DFT results

PET-MAD-S 1.6 (machine-learned potential) run on BaSrPF (space group P4/nmm) (remark: without LO-TO splitting) finished: highest optical phonon frequency at Γ = 259 cm⁻¹
HSE06 run on double perovskite Ba2ScNbO6 (remark: without LO-TO splitting) finished: highest optical phonon frequency at Γ = 811 cm⁻¹
r2SCAN run on CsHg2 (space group Imma) (remark: without LO-TO splitting) finished: highest optical phonon frequency at Γ = 66 cm⁻¹
PBEsol run on CdHgSTe (space group Pmm2), +1.6% biaxial strain in the (001) plane (remark: without LO-TO splitting) finished: highest optical phonon frequency at Γ = 257 cm⁻¹
PBEsol run on Ba3P2O8 (space group R-3m), strained +6.75% in shear between [1-100] and [11-20] (remark: without LO-TO splitting) finished: highest optical phonon frequency at Γ = 1023 cm⁻¹; vs expt.: unstrained Ba3P2O8 (R-3m): highest zone-centre phonon = 1043 cm⁻¹ (powder, Raman)
PBEsol run on ordered CaZnSe0.5Te1.5 (space group Cm) (remark: without LO-TO splitting) finished: highest optical phonon frequency at Γ = 226 cm⁻¹
r2SCAN run on Zr5Mo (space group C2/m), -1.2% biaxial strain in the (001) plane (remark: without LO-TO splitting) finished: highest optical phonon frequency at Γ = 200 cm⁻¹
PBEsol run on TlSbF6 (space group R-3) (remark: without LO-TO splitting) finished: highest optical phonon frequency at Γ = 604 cm⁻¹
r2SCAN run on B5P3AsSb (space group R3m), strained +5.4% in shear between [1-100] and [0001] (remark: without LO-TO splitting) finished: highest optical phonon frequency at Γ = 804 cm⁻¹
PBEsol run on KGaC2O6 (space group R-3), on the lattice of KAlC2O6 (remark: without LO-TO splitting) finished: highest optical phonon frequency at Γ = 1422 cm⁻¹
r²SCAN+D3(BJ) run on LiYTeSe (space group R3m) (remark: without LO-TO splitting) finished: highest optical phonon frequency at Γ = 254 cm⁻¹
HSEsol run on Rh2In2Sn (space group P-3m1), (0001) plane strained biaxially by +1.5% (remark: without LO-TO splitting) finished: highest optical phonon frequency at Γ = 207 cm⁻¹
LDA run on ordered Mg0.75Hg0.25S (space group P-43m) (remark: without LO-TO splitting) finished: highest optical phonon frequency at Γ = 355 cm⁻¹
LDA run on RbCa2BO3Br2 (space group R32) (remark: without LO-TO splitting) finished: highest optical phonon frequency at Γ = 1242 cm⁻¹
PBEsol run on Al5N2As2Sb (space group R3m) (remark: without LO-TO splitting) finished: highest optical phonon frequency at Γ = 673 cm⁻¹
PBEsol run on Ag3VTe4 (space group P-43m) (remark: without LO-TO splitting) finished: highest optical phonon frequency at Γ = 256 cm⁻¹
HSE06 run on TlCdRhBr6 (space group P312), at the lattice parameters of TlCdRhCl6 (remark: without LO-TO splitting) finished: highest optical phonon frequency at Γ = 263 cm⁻¹
LDA run on CaMg2As2 (space group P-3m1) (remark: without LO-TO splitting) finished: highest optical phonon frequency at Γ = 285 cm⁻¹
PBEsol run on ZnNbPt2 (space group P4/mmm) (remark: without LO-TO splitting) finished: highest optical phonon frequency at Γ = 234 cm⁻¹
PET-OMat-S (machine-learned potential) run on MgCd4Te5 (space group I-4m2) (remark: without LO-TO splitting) finished: highest optical phonon frequency at Γ = 257 cm⁻¹
PBEsol run on HfReB2 (space group Amm2) (remark: without LO-TO splitting) finished: highest optical phonon frequency at Γ = 673 cm⁻¹
r2SCAN run on Li5NBr2 (space group Immm) (remark: without LO-TO splitting) finished: highest optical phonon frequency at Γ = 655 cm⁻¹
r²SCAN+D3(BJ) run on Sc2SnS4 (space group R-3m) (remark: without LO-TO splitting) finished: highest optical phonon frequency at Γ = 351 cm⁻¹
PBEsol run on MgYAu2Cd2 (space group P-3m1) (remark: without LO-TO splitting) finished: highest optical phonon frequency at Γ = 237 cm⁻¹
GFN1-xTB (tight binding) run on Al6As5Sb (space group P3m1) (remark: without LO-TO splitting) finished: highest optical phonon frequency at Γ = 411 cm⁻¹
PBEsol run on CaSc2Te3 (space group P-3m1) (remark: without LO-TO splitting) finished: highest optical phonon frequency at Γ = 220 cm⁻¹
LDA run on TaMnIrAl (space group F-43m) (remark: without LO-TO splitting) finished: highest optical phonon frequency at Γ = 319 cm⁻¹
PET-MAD-S 1.6 (machine-learned potential) run on TaGe2 (space group Fddd) (remark: without LO-TO splitting) finished: highest optical phonon frequency at Γ = 265 cm⁻¹
r2SCAN run on Mg2HgSn (space group Fm-3m) (remark: without LO-TO splitting) finished: highest optical phonon frequency at Γ = 163 cm⁻¹
PBEsol run on Ru2NiAl3 (space group P-3m1), P = 5 GPa (remark: without LO-TO splitting) finished: highest optical phonon frequency at Γ = 377 cm⁻¹
PBEsol run on ordered Al0.6In0.4As (space group Imm2) (remark: without LO-TO splitting) finished: highest optical phonon frequency at Γ = 350 cm⁻¹
PBEsol run on LuAgOS (space group Cmme) (remark: without LO-TO splitting) finished: highest optical phonon frequency at Γ = 539 cm⁻¹